First-principles data

## Cs3AuO (Pm-3m)
PBEsol results
volume: 38 Å³/atom
observed: Cs3AuO (P63/mmc): volume = 37.49 Å³/atom (diffraction)

## MgBeGe2P4 (I-4)
r2SCAN results
static dielectric constant κ: 11

## In₂Al₃As₂Sb₃ (#160), -1.5% biaxial strain in the (0001) plane
SevenNet-0 (machine-learned potential) results
energy difference ΔE with respect to the unstrained lattice: 3.266 meV/atom
average in-plane stress (tensile positive): -1.193 GPa

## Cs₂MgPbS₄ (#121)
LDA+SOC results
volume: 28 Å³/atom